crystal  symmetry  system  theory  volume [Å³ per atom]  experimental value
CdSbO2I  P21/m  -  PBEsol  20  -
CdInGaSe2Te2  No. 5  at 2 GPa  LDA  27  -
Lu2N  No. 164  -  r²SCAN  19  -
TiTa3Nb2C6  No. 156  -  revTPSS  11  -
WSnO4  Pnna  +1% biaxial strain in the (001) plane  r²SCAN  14  unstrained WSnO4 (Pnna): volume 13.65 Å³/atom (diffraction)
RbS3Br  R3m  -  LDA  29  -
FeAl2  No. 70  -  HSE06  12  -
La3Bi6SbAs2  No. 12  -1% biaxial strain in the (010) plane  PBEsol  27  -
Ba2LaAuO6  No. 225  -  r²SCAN  16  -
Zn2InGa3O8  No. 166  -  PBEsol  11  -
Cd6ZnS7  No. 160  -  PBEsol  24  -
AgNbSe3  Cmcm  -  PET-OMat-S (machine-learned potential)  22  -
W2Pt  No. 140  -  HSE06  16  -
Pb7S3Se4  R3m  -  HSE06  28  -
Y6CrIn2N3  No. 12  -  HSE06  21  -
SnGe6Si  P3m1  -  PBEsol  24  -
SrTl2P2  No. 194  -  optPBE-vdW  29  -
Cu2B2S3Se  No. 5  +1% biaxial strain in the (001) plane  PET-OMat-S (machine-learned potential)  15  -
MoNi2  No. 63  -  LDA  12  -
BaTe3 (barium tritelluride)  No. 12  -  LDA  34  -
In4PAsSb2  No. 160  -  LDA  30  -
NaCuS  No. 194  -  LDA  17  -
Rb3CO3F  No. 176  -  SevenNet-0 (machine-learned potential)  20  Rb3CO3F (R-3c): volume 18.92 Å³/atom (diffraction)
1T-titanium diselenide  No. 164  -  rVV10  22  volume 21.80 Å³/atom (diffraction)